Calculated properties

Task: estimate the DFT-r2SCAN result for GeSi5 (Pmma) (ε = -2.4% along [010], all other strain components zero).
Answer: mean nearest-neighbor separation 2.340 Å, minimum first-shell distance around Si 2.332 Å and maximum distance from Si to its first-shell neighbors 2.387 Å

Q: What does DFT-PBEsol give for As3N5 (Imm2)?
A: The conduction-band effective mass is 0.23 mₑ.

Q: What does DFT-HSE06 give for TiOF2 (P4/mmm) (under an applied pressure of 1.5 GPa)?
A: The calculated band gap E_g is 3.82 eV.
Experimentally, TiOF2 (cubic, Pm-3m) at ambient pressure has a band gap of 2.97 eV (powder, UV-Vis diffuse reflectance).

Q: What does RPBE+D3 give for In (P6/mmm)?
A: The average volume per atom is 28.3 Å^3/atom.
In the lab, In (I4/mmm) shows a volume of 26.14 Å³/atom (diffraction).

Q: What does DFT (LDA) give for ordered Sc0.8Al0.1In0.1N (P2/m)?
A: The average volume per atom is 10.8 Å^3/atom.

Task: estimate the DFT-PBEsol result for a two-dimensional structure of ordered In0.5Ga0.5Se (remark: doubtful).
Answer: conduction band minimum below the vacuum level 4.39 eV

Q: What does LAK give for Ni3Fe (R-3m) (ε_[11-20] = +2%, uniaxial)?
A: The calculated band gap E_g is 0.00 eV.

Q: What does SevenNet-l3i5 (machine-learned potential) give for RuPtCu2Al8 (C2) (biaxially strained by +1% in the (001) plane, cell otherwise fixed)?
A: The elastic strain energy is 2.295 meV atom⁻¹ and the half-trace of the in-plane stress tensor (compression negative) is 2.321 GPa.

Task: estimate the DFT-PBEsol result for a sheet of MgSn5O6.
Answer: a-axis lattice constant 3.715 Å, cell parameter along the b axis 11.67 Å, mean nearest-neighbor separation 2.134 Å and z_max − z_min of the atomic positions 2.525 Å

Task: estimate the MACE-MPA-0 (machine-learned potential) result for ZnWO4 (P2/c) ((001) plane strained biaxially by -0.5%).
Answer: elastic strain energy 0.394 meV atom⁻¹ and half-trace of the in-plane stress tensor (compression negative) -1.098 GPa

Q: What does PET-OMAD-S (machine-learned potential) give for cubic Cs3Sb (Fm-3m) ((110) plane strained biaxially by +1.6%)?
A: The elastic strain energy is 0.766 meV atom⁻¹ and the half-trace of the in-plane stress tensor (compression negative) is 0.181 GPa.

Q: What does SevenNet-l3i5+D3(BJ) (machine-learned potential) give for In4TeSe2S (P3m1)?
A: The minimum optical phonon frequency ω_min at the Γ point (imaginary modes negative) is 17.00 1/cm.

Task: estimate the optB88-vdW result for Cu2H2OS (Pm) ((001) plane strained biaxially by +1.6%) (remark: doubtful: it relaxed to a cell whose proportions differ from the given one's by over 8%).
Answer: elastic strain energy 0.901 meV atom⁻¹ and half-trace of the in-plane stress tensor (compression negative) 0.845 GPa

Task: estimate the RPBE+SOC result for CePtIn (P-62m) ((0001) plane strained biaxially by +1%).
Answer: N(E) within ~0.2 eV of E_F 1.671 states/eV per atom

Q: What does DFT-PBE give for InAlNSb (R3m)?
A: The a-axis lattice constant is 3.944 Å, the c-axis lattice parameter is 19.84 Å, the crystallographic density D_x is 5.173 g/cm³, the mean nearest-neighbor separation is 2.175 Å, the minimum first-shell distance around Al is 1.868 Å and the maximum distance from Al to its first-shell neighbors is 1.868 Å.

Q: What does r2SCAN+rVV10 give for TiSnSSe3 (P3m1)?
A: The calculated minimum direct band gap is 0.446 eV.

Task: estimate the DFT-PBEsol result for ordered Zn2Ge0.5Si0.5O4 (I-4).
Answer: ΔH_f -1.83 eV/atom

Q: What does DFT-PBEsol give for ordered Ge0.5Si0.5O2 (P2) (ε_[001] = -1.5%, uniaxial)?
A: The conduction-band effective mass is 0.50 mₑ.

Q: What does HSE06@PBE give for Zn3S2Se (P3m1)?
A: The calculated band gap E_g is 2.45 eV.

Task: estimate the DFT-r2SCAN result for marcasite-type RuSb2 (Pnnm) ((001) plane strained biaxially by -2%).
Answer: elastic strain energy 18.89 meV atom⁻¹ and half-trace of the in-plane stress tensor (compression negative) -7.205 GPa

Q: What does DFT-PBE give for ScNiSi (Pnma)?
A: The average volume per atom is 14.9 Å^3/atom.
In experiments on it, the volume is 14.81 Å³/atom (diffraction).

Task: estimate the DFT-PBEsol result for ordered In0.5Al1.5O3 (Cm).
Answer: calculated band gap E_g 3.14 eV

Q: What does DFT (LDA) give for In2AlPSb2 (I-4m2)?
A: The stiffness matrix element C33 is 83.00 GPa, the stiffness matrix element C44 is 36.98 GPa, the VRH Poisson's ratio is 0.281, the empirically estimated Vickers hardness is 4.367 GPa, the longitudinal wave velocity of the polycrystalline aggregate is 4.314 km s⁻¹ and the transverse acoustic velocity v_T in polycrystalline form is 2.381 km s⁻¹.

Q: What does PBE+D4 give for InBNSb (P3m1)?
A: The average volume per atom is 17.4 Å^3/atom.

Q: What does GLLB-SC give for ordered Zr0.5Ti0.5O2 (P4/nbm)?
A: The conduction-band effective mass is 4.04 mₑ.

Task: estimate the DFT-r2SCAN result for In4PAs3 (P-43m).
Answer: calculated minimum direct band gap 0.303 eV

Task: estimate the PET-OMat-S (machine-learned potential) result for IrNi2 (I4/mcm).
Answer: ΔH_f 0.37 eV/atom

Task: estimate the LDA (VWN) result for Zn6S5Se (P3m1).
Answer: calculated band gap E_g 1.46 eV

Task: estimate the DFT-PBEsol result for Na2Se (P63/mmc).
Answer: average volume per atom 23.2 Å^3/atom
Experimentally, Na2Se (Fm-3m) has a volume of 26.31 Å³/atom (diffraction).

Task: estimate the DFT-r2SCAN result for tetragonal HfO2.
Answer: calculated minimum direct band gap 5.341 eV
When HfO2 (monoclinic, P21/c) is measured, the smallest direct gap is 5.61 eV (powder, 300 K, diffuse reflectance).

Q: What does TPSS give for La2ScAlO6 (P4/mmm) (under an applied pressure of 6 GPa)?
A: The calculated band gap E_g is 3.02 eV.

Task: estimate the HSE06@PBE result for Bi2TeO6 (Cmce).
Answer: calculated minimum direct band gap 2.559 eV